Calculated properties

Compound; Space group; Case; Theory; Remark; Volume [Å³/atom]; experiment
ordered In₀.₆₂₅Ga₀.₃₇₅Te₀.₅Se₀.₅; P3m1; -; HSE06+D3; -; 30.9; -
Zn₃CdHfO₆; R3m; -; PBEsol; -; 13.1; -
Mg₂GaN; R3̄m; -; LDA; -; 15.2; -
NaLa₂TlTe₄; P2/m; -; r2SCAN; -; 36.9; -
Sr₂ZrIrO₆; C2/m; pressure: 4 GPa; HSE06; -; 12.7; -
CBr₂Se₄; Pna2₁; pressure: 1.5 GPa; r²SCAN+rVV10; -; 24.6; CBr2Se4 (Pna21) at ambient pressure: volume 26.82 Å³/atom (diffraction)
Ir2Ni; P-3m1; -; vdW-DF2; -; 14.7; -
RbScGaF₇; Amm2; under uniaxial strain of -1.2% in the [001] direction; MACE-MPA-0 (machine-learned potential); -; 14.0; -
NbWSe₄; Pm; -; r²SCAN+D3(BJ); -; 21.1; -
Nb₃MoC₄; I4/mmm; -; PET-MAD-S 1.6 (machine-learned potential); -; 11.1; -
Ag₃Ga₂; P3̄m1; -; r2SCAN; -; 18.8; -
Sc3Ir2Ag3; P-62m; -; optB86b-vdW; -; 18.2; -
Ti₃Ir; Fm3̄m; -; SevenNet-0 (machine-learned potential); not the ground state; 15.8; Ti3Ir (Pm-3n): volume 15.71 Å³/atom (diffraction)
Ni₆CoSi₇; P4/mmm; -; HSE06; -; 10.8; -
SrRhIrGe2; I-4m2; +1.5% biaxial strain in the (110) plane; r2SCAN; -; 19.6; -
C₂Cl₁₆Si₆; P1̄; pressure: 4.5 GPa; HSE06+D3(BJ); -; 20.1; -